## PtPdNi2 intermetallic (space group #160)
r2SCAN results
calculated VBM–CBM gap: 0.00 eV

## strontium ruthenium phosphide (SrRuP) (space group #129), neutral ruthenium interstitial, relative to the pure elements, supercell of 24 atoms
PBEsol results
ΔE_f: 1.85 eV

## hafnium zirconium tantalum selenide (Hf2ZrTaSe8) (space group #6), 2D sheet, thickness of 2 layers
HSE06+D3(BJ) results
remark: doubtful
work function Φ: 5.10 eV

## CsSrCaO6I (space group #146)
HSEsol results
remark: doubtful: it includes the strain energy of another functional's geometry
mixing energy relative to CsSr2O6I and CsCa2O6I in the R3 structure: -10.38 meV per atom

## V12Ga2NiPd intermetallic (space group #202)
PBEsol results
ΔH_f: -0.19 eV per atom

## vanadium chromium boride (VCrB2) (space group #38), neutral missing vanadium atom, 28-atom supercell
PBEsol results
density of states N(E) averaged over approximately E_F ± 0.4 eV: 0.432 states/eV per atom

## ordered Ga0.4Al0.6N (space group #139), zinc-on-aluminum substitution (site 1 of 2), substitution level 1/15
HSE06 results
calculated largest eigenvalue gap in the neighborhood of the Fermi level: 3.039 eV
calculated energy gap between occupied and unoccupied states: 0.000 eV
measured: Ga0.4Al0.6N (alloy, wurtzite, P63mc): band gap = 4.72 eV (film, 295 K, optical transmission)

## ZnAl4As4Se (space group #160)
r2SCAN results
ΔH_f: -0.67 eV per atom

## MgCdSe2 (space group P3m1)
r2SCAN results
calculated largest eigenvalue gap in the neighborhood of the Fermi level: 1.663 eV
calculated energy gap between occupied and unoccupied states: 1.663 eV

## scandium gallium germanide (Sc3Ga4Ge2) (space group #189), (10-10) surface, 17.8 Å thick film
r2SCAN results
specific surface energy: 0.97 J/m^2

## Rh2Co intermetallic (space group #164), (10-10) surface, 9.1 Å thick film
r2SCAN+rVV10 results
specific surface energy: 2.80 J/m^2

## tantalum silicide (Ta5Si3) (space group #69), copper-on-silicon substitution (10-fold site), substitution level 1/12
PBEsol results
substitution energy: 1.55 eV

## Ag2Cu4Al intermetallic (space group #160), (11-20) surface, 4.1 Å thick film
PBEsol results
specific surface energy: 1.44 J/m^2

## Mg3Y3RhAgCu (space group #143), neutral nitrogen interstitial, relative to the pure elements, supercell of 27 atoms
optPBE-vdW results
remark: doubtful: it includes the strain energy of another functional's geometry
ΔE_f: -1.93 eV

## SrPt4B (space group P6/mmm), Pd substituting for Pt (6-fold site), 1 in 24
PBEsol results
density of states N(E) averaged over approximately E_F ± 0.4 eV: 0.498 states/eV per atom

## hafnium zirconium niobium nitride (HfZrNb2N4) (space group #156), tungsten-on-niobium substitution (site 1 of 2), substitution level 1/8
mBEEF results
density of states N(E) averaged over approximately E_F ± 0.4 eV: 0.253 states/eV per atom

## Y3GeTe2 (space group #12), chlorine-on-tellurium substitution (site 1 of 3), substitution level 1/12
r2SCAN results
density of states N(E) averaged over approximately E_F ± 0.4 eV: 0.344 states/eV per atom

## CsNi2F6 (space group I41/amd), neutral Cs vacancy, 36-atom cell
BEEF-vdW results
density of states N(E) averaged over approximately E_F ± 0.4 eV: 0.288 states/eV per atom
spin polarization ratio near the Fermi energy: 41.86 %
total magnetization of the cell: 11 Bohr magnetons
largest on-site spin moment: 1.188 Bohr magnetons

## ordered Ga0.2Al0.8N (space group #44)
BEEF-vdW results
volume per atom: 10.9 Å^3/atom

## Au4In2SnSb (space group I4/mmm), (100) surface, 5.6 Å film
r2SCAN results
work function Φ: 4.44 eV

## Sc4NiCu3 intermetallic (space group #123), (110) surface, 4.5 Å thick film
r2SCAN results
density of states N(E) averaged over approximately E_F ± 0.2 eV: 0.944 states/eV per atom

## Bi2Si3O9 (space group #176)
HSE06 results
calculated largest eigenvalue gap in the neighborhood of the Fermi level: 5.099 eV
calculated energy gap between occupied and unoccupied states: 5.099 eV

## Y3CuSiS7 (space group #173), bromine-on-sulfur substitution (site 2 of 3), substitution level 1/14
LDA results
remark: doubtful: it includes the strain energy of another functional's geometry
substitution energy: 1.48 eV

## Ca2MgNi2 intermetallic (space group #71), (100) surface, 6.2 Å thick film
WC results
work function Φ: 2.67 eV

## FePt2 (space group I4/mmm)
WC results
magnetic moment per atom: 1.17 μB per atom

## iron silicide (Fe2Si) (space group #189), copper-on-iron substitution (13-fold site), substitution level 1/18
r2SCAN+rVV10 results
density of states N(E) averaged over approximately E_F ± 0.4 eV: 0.458 states/eV per atom
spin polarization ratio near the Fermi energy: -61.99 %
total magnetization of the cell: 35.95 Bohr magnetons
largest on-site spin moment: 2.643 Bohr magnetons

## MnPdPt4 intermetallic (space group #12)
HSE06 results
remark: not the ground state; doubtful
mixing energy relative to MnPt5 and MnPd5 in the C2/m structure: 15.83 meV per atom

## potassium silver oxide (KAgO2) (space group #47), neutral missing silver atom, 32-atom supercell
r2SCAN+D3(BJ)-ATM results
total magnetization of the cell: 3 Bohr magnetons
largest on-site spin moment: 0.680 Bohr magnetons

## scandium iridium nickel boride (ScIr2NiB) (space group #123)
r2SCAN results
cell length a: 4.111 Å
length of lattice vector c: 3.909 Å

## bismuth indium selenide (Bi3InSe6) (space group #36), (110) surface, 8.9 Å thick film
HSE12s results
electron affinity (EA): 4.22 eV

## ZnGa2S2Te2 (space group #1)
r2SCAN results
volume per atom: 25.7 Å^3/atom

## fergusonite LaNbO4, selenium-on-oxygen substitution (site 2 of 2), substitution level 1/16
HSE06 results
calculated largest eigenvalue gap in the neighborhood of the Fermi level: 3.446 eV
calculated energy gap between occupied and unoccupied states: 3.446 eV
measured: undoped LaNbO4 (monoclinic fergusonite, C2/c): band gap = 4.35 eV (powder, UV-vis diffuse reflectance)